DFT results

| Crystal | Symmetry | Case | observed | Method | Remark | Result |
|---|---|---|---|---|---|---|
| rock-salt HfC | - | - | - | LAK | - | atomic volume 12.7 Å3/atom |
| NbSe3 | P2_1/m | - | volume 21.30 Å³/atom (diffraction) | B3LYP | it relaxed far from the starting structure | atomic volume 33.0 Å3/atom |
| cubic MnTlCl3 | - | - | - | rev-vdW-DF2 | - | atomic volume 24.6 Å3/atom |
| jacobsite (Fe2MnO4) | - | - | - | HSE | - | theoretical direct band gap 1.64 eV |
| hexagonal Laves phase Os2La | - | - | - | HSEsol | - | formation energy per atom 0.02 eV per atom |
| calomel (HgCl) | - | - | - | HSE06+D3 | the highest of several in any direction | longitudinal optical phonon frequency at the Γ point 289 cm^-1 |
| α-Mn2O3 | Pbca | - | a = 9.408, b = 9.449, c = 9.374 Å (2 K, neutron powder diffraction, on the paper's own axes) | RPBE | - | lattice parameter a 9.563 Å; unit-cell edge length b 9.588 Å; c-axis length 9.564 Å |
| Mn2Ta Laves phase | - | - | a = 4.852, c = 7.911 Å (MgZn2 type (C14)) | revTPSS | - | lattice parameter a 4.763 Å; c-axis length 7.852 Å |
| Ta2CaO6 | Pnma | - | Ta2CaO6 (phase not stated): band gap 4.0 eV | revPBE | - | theoretical energy gap 3.54 eV |
| VYO4 | I4_1/amd | - | static permittivity 9.9 (polycrystal, microwave dielectric measurement) | GGA-PBE | - | static dielectric constant 12.5 |
| PdSe | P42/mbc | - | a = 11.565, c = 6.998 Å (153 K, diffraction) | LAK | - | lattice parameter a 11.949 Å; c-axis length 7.207 Å |
| calcite-type VBO3 | - | - | a = 4.573, c = 14.32 Å (diffraction) | HSE06+D3 | - | lattice parameter a 4.590 Å; c-axis length 14.428 Å |
| layered CoLiO2 | R-3m | - | shear modulus 80 GPa (pulse-echo ultrasound), Young's modulus 198 GPa (pulse-echo ultrasound), Poisson's ratio 0.24 (pulse-echo ultrasound) | vdW-DF2 | - | G_iso 76.5 GPa; E_iso 193 GPa; isotropic transverse contraction ratio 0.262; C11 323 GPa; C12 88.8 GPa; C13 55.1 GPa |
| Heusler MnRh2Ge | Fm-3m | r²SCAN-relaxed geometry | - | RPA | from α-Mn | formation energy per atom -0.56 eV per atom |
| α-MnS | - | - | formation enthalpy -214 kJ/mol (298 K, thermochemical tables) | revPBE | - | formation energy per atom -0.56 eV per atom |
| chalcopyrite ZnSnAs2 | I-42d | - | transverse speed of sound 2.49 km/s, Debye temperature 271 K (chalcopyrite) | r2SCAN+D3 | - | longitudinal sound velocity 4.51 km/s; shear wave velocity 2.55 km/s; θD 286 K |
| rock-salt CrN | Fm-3m | - | CrN (Fm-3m): highest zone-centre phonon 403 cm⁻¹ (film, 300 K, far-infrared ellipsometry) | HSE | without LO-TO splitting | ω_max(Γ) 416 cm^-1 |
| RhSi | P21/c | - | RhSi (P213): formation enthalpy -122.17 kJ/mol, or -0.63312 eV/atom | HSE | - | formation energy per atom -1.03 eV per atom |
| CuCsS6 | P-1 | structure relaxed with r2SCAN+rVV10 | band gap 2.2 eV | r2SCAN+rVV10 with independent particles and HSE06's gap, where absorption reaches 1 per μm | by direct transitions alone, 0.23 eV above the indirect gap | theoretical optical gap E_opt 2.09 eV |
| orthorhombic BaSi2O5 | - | - | - | RPBE | - | high-frequency dielectric constant 2.66 |
| Ni | Fm-3m | - | bulk modulus 186 GPa (fcc) | rVV10 | - | incompressibility 200 GPa |
| V2AlC MAX phase | P63/mmc | - | - | HSE | the same as without the splitting, since it is a metal in HSE06 | highest Γ-point phonon frequency including LO-TO splitting 719 cm^-1 |
| AuCdCsS2 | Cmme | - | - | RPBE | - | formation energy per atom -0.73 eV per atom |
| zinc-blende CdS | - | - | a = 5.832 Å (cubic, 300 K) | optB86b-vdW | - | lattice parameter a 5.866 Å |
| ZnB12O14(OH)10 | P21/c | - | volume 8.94 Å³/atom (296 K, diffraction) | r2SCAN+rVV10 | - | atomic volume 8.7 Å3/atom |
| eta-TiNi3 | P63/mmc | - | formation enthalpy -33.5 kcal/mol (hexagonal, 298 K) | revTPSS | - | formation energy per atom -0.49 eV per atom |
| LiI | Fm-3m | - | C44 13.5 GPa (single crystal, 298 K) | B3LYP | - | C33 24.7 GPa; C44 14.3 GPa; C66 14.3 GPa |
| filled skutterudite Fe4PrP12 | - | - | - | GGA-PBEsol | - | formation energy per atom -0.73 eV per atom |
| paraelectric SbSI | - | - | smallest direct gap 1.88 eV (paraelectric, along c, 298 K, E parallel to c, absorption edge) | optB86b-vdW | - | theoretical direct band gap 1.60 eV |
| orthorhombic PdS2 | Pbca | - | a = 5.46, b = 5.541, c = 7.531 Å (powder, on the paper's own axes) | GGA-PBE | - | lattice parameter a 5.492 Å; unit-cell edge length b 5.585 Å; c-axis length 8.806 Å |
| cubic SiP2O7 | Pa-3 | - | - | HSE | - | formation energy per atom -2.39 eV per atom |
| B1 KI | - | - | refractive index 1.6313 (at 1770 nm, 311 K) | revPBE+D3 | of the electrons alone, at long wavelengths | refractive index (RI) 1.68; double refraction 0.000 |